hcp elemental lithium [P63/mmc] by DFT-PBE → cell volume per atom 20.2 Å3/atom; vs observed: volume 21.34 Å³/atom (78 K, diffraction)